DFT results

According to RPBE, MgCu2ZrC2 in P4/mmm has a density of states within about 0.4 eV of the Fermi energy of 0.476 states/eV per atom.

At the HSEsol level, CdZnSeTe in R3m, No. 160 shows a calculated largest eigenvalue gap in the neighborhood of the Fermi level of 1.557 eV and a calculated E_gap (HOMO-LUMO) of 1.557 eV.

According to DFT-r2SCAN, the (0001) surface plane of beta-silicon nitride (t_film = 7.3 Å) has a surface energy σ of 3.05 J m⁻². In the lab, Si3N4 (phase not stated) shows a mean surface energy of 1.8 J/m² (clean powder surface).

According to DFT-PBE, the (110) surface plane of tetragonal tungsten disilicide in I4/mmm, No. 139 (t_film = 13.7 Å) has an electron work function of 4.32 eV. As measured, WSi2 (I4/mmm) has a work function of 4.62 eV.

According to DFT-PBE, ZrTaNbVC₄ in R3m, No. 160 has a density of states within about 0.4 eV of the Fermi energy of 0.375 states/eV per atom.

At the PBE0@PBE level, an atomically thin sheet of SnSSe in P3m1, No. 156 (number of layers: 1) shows a calculated band-gap energy of 2.31 eV. In experiments on SnSSe (alloy, P-3m1), the band gap is 1.59 eV (nanostructure, diffuse reflectance).

At the DFT-r2SCAN level, Sn substituting for In (site 4 of 5) in In5AlN6 in P3m1 (20% Sn) shows a calculated E_gap (HOMO-LUMO) of 0.000 eV.

At the SevenNet-0 (machine-learned potential) level, LaY₃Sc₄O₁₂ in Pm, No. 6 shows a volume of 12.8 A^3/atom.